DFT results

DD-r²SCANH predicts that Sn replacing Al in silver aluminum selenide (P-4m2) (substitution level 1/8) (remark: doubtful) has a calculated widest gap near the Fermi level of 0.764 eV. Experimentally, undoped AgAlSe2 (I-42d) has a band gap of 2.55 eV.

r²SCAN predicts that P replacing S (next to 4 Cd) in HgCd3S4 (P-4m2) (substitution level 1/16) has a calculated widest gap near the Fermi level of 0.865 eV and a calculated gap between filled and empty levels of 0.000 eV.

HSE12s gives Mn substituting for Si in Cu2HgSiS4 (Pmn21) (1 in 4) (remark: doubtful: the cells may be in different spin or electronic states, so their differences needn't come from the stated change) a calculated widest gap near the Fermi level of 1.099 eV, a calculated gap between filled and empty levels of 0.283 eV and a largest spin moment on one atom of 4.384 μB.

LDA predicts that a neutral lattice vacancy (site 3 of 4) in phosphorus (Amm2) (24-atom simulation cell) (remark: doubtful: the moment doesn't fit the electron count, so bands are partly filled on this k-mesh) has a calculated widest gap near the Fermi level of 0.466 eV and a calculated gap between filled and empty levels of 0.000 eV. In experiments on undoped P (black phosphorus), the band gap is 0.3 eV (layered).

HSE06 predicts that Y replacing Sr in CuSrTeF (P4/nmm) (dopant: Y, 12.5%) has a calculated widest gap near the Fermi level of 2.223 eV and a calculated gap between filled and empty levels of 0.000 eV.

RS-DDH predicts that Ba replacing Sr in Bi2SrO6 (P-31m) (substitution level 1/6) has a calculated widest gap near the Fermi level of 3.467 eV and a calculated gap between filled and empty levels of 3.467 eV. As measured, undoped Bi2SrO6 (P-31m) has an optical gap of 1.93 eV (diffuse reflectance).

HSE06 predicts that Cl replacing Se in a sheet of platinum diselenide (dopant: Cl, 4.17%) has a calculated widest gap near the Fermi level of 1.655 eV and a calculated gap between filled and empty levels of 0.000 eV.

HISS predicts that Ru replacing In in thortveitite-type indium germanate (C2/m) (substitution level 1/6) (remark: doubtful) has a calculated widest gap near the Fermi level of 3.155 eV. In experiments on undoped In2Ge2O7 (C2/m), the band gap is 4.43 eV.

HSEsol gives a sheet of CdHgTe2 a calculated widest gap near the Fermi level of 2.334 eV and a calculated gap between filled and empty levels of 2.334 eV.

GAM predicts that P replacing Zn in zinc telluride (F-43m) (substitution level 1/16) (remark: doubtful: the cell's symmetry or starting geometry may have kept it from a lower structure) has a calculated widest gap near the Fermi level of 0.702 eV and a calculated gap between filled and empty levels of 0.000 eV. Experiment gives undoped ZnTe (cubic, F-43m) a band gap of 2.25 eV (300 K).

HSE06 predicts that a neutral Cr-on-Co antisite in CrCoMgS4 (Imma) (28-atom simulation cell) has a calculated widest gap near the Fermi level of 1.826 eV, a calculated gap between filled and empty levels of 1.826 eV, a net spin moment of the cell of 15 μB and a largest spin moment on one atom of 2.919 μB.

PBEsol predicts that Br replacing Se in a sheet of Ge2SeTe (doped with 25% bromine, biaxially strained in-plane by +0.75%) has a calculated widest gap near the Fermi level of 0.417 eV and a calculated gap between filled and empty levels of 0.000 eV.

LDA predicts that Ge replacing Ta in wolframite-type indium tantalate (substitution level 1/4) has a calculated widest gap near the Fermi level of 3.103 eV and a calculated gap between filled and empty levels of 0.000 eV.

r²SCAN gives AgVF6 (P42/mcm) a calculated widest gap near the Fermi level of 1.326 eV and a calculated gap between filled and empty levels of 1.326 eV.

PBEsol+SOC predicts that YAlO3 (Pnma) has a calculated widest gap near the Fermi level of 5.530 eV and a calculated gap between filled and empty levels of 5.530 eV.

DD-PBE0 gives a neutral vacant Lu site in Sc2LuYO6 (R3) (40-atom simulation cell) a calculated widest gap near the Fermi level of 4.050 eV, a calculated gap between filled and empty levels of 2.552 eV, a net spin moment of the cell of 3 μB and a largest spin moment on one atom of 0.741 μB.

PBE0 gives Al substituting for Ga (next to 1 As and 3 Sb) in In5Ga2AsSb6 (Cm) (1 in 6) a calculated widest gap near the Fermi level of 0.327 eV and a calculated gap between filled and empty levels of 0.327 eV.

HSE06 gives AlMnY3PS6 (P1) (two widely spaced dopants) (remark: not the ground state) a calculated widest gap near the Fermi level of 0.771 eV, a calculated gap between filled and empty levels of 0.771 eV, a net spin moment of the cell of 8 μB, a largest spin moment on one atom of 4.088 μB and an interaction energy of the pair (negative for attraction) of -0.136 eV.

HSE06 predicts that a neutral Cl-on-N antisite in MnN2Cl2 (C2/m) (35-atom simulation cell) (remark: not the ground state) has a calculated widest gap near the Fermi level of 4.310 eV, a calculated gap between filled and empty levels of 4.310 eV, a net spin moment of the cell of 37 μB and a largest spin moment on one atom of 4.617 μB.

HSE06 gives a neutral S vacancy (next to 2 Cu) in Ba2Cu2HfS5 (C2/m) (30-atom cell) (remark: doubtful: the moment doesn't fit the electron count, so bands are partly filled on this k-mesh) a calculated widest gap near the Fermi level of 0.756 eV, a calculated gap between filled and empty levels of 0.000 eV, a net spin moment of the cell of 1 μB and a largest spin moment on one atom of 0.029 μB.

HSE06 gives Pt substituting for Cu in orthorhombic CuGeO3 (Pmma) (1 in 6) (remark: not the ground state) a calculated widest gap near the Fermi level of 2.781 eV, a calculated gap between filled and empty levels of 2.781 eV, a net spin moment of the cell of 5 μB and a largest spin moment on one atom of 0.785 μB. When undoped CuGeO3 (Pmma) is measured, the optical gap is 3.5 eV (roughly, at an unstated temperature, from the absorption edge).

HSE06+D3 gives Pb replacing Ga in GaSBr (Pmn21) (substitution level 1/8) a calculated widest gap near the Fermi level of 2.093 eV, a calculated gap between filled and empty levels of 0.870 eV, a net spin moment of the cell of 1 μB and a largest spin moment on one atom of 0.294 μB.

HSE06 predicts that Mg replacing In (site 3 of 4) in Ga4In4P7As (Cm) (dopant: Mg, 12.5%) has a calculated widest gap near the Fermi level of 1.379 eV and a calculated gap between filled and empty levels of 0.000 eV.

vdW-DF-cx predicts that PNF2 (Cmc21) has a calculated widest gap near the Fermi level of 5.801 eV and a calculated gap between filled and empty levels of 5.801 eV.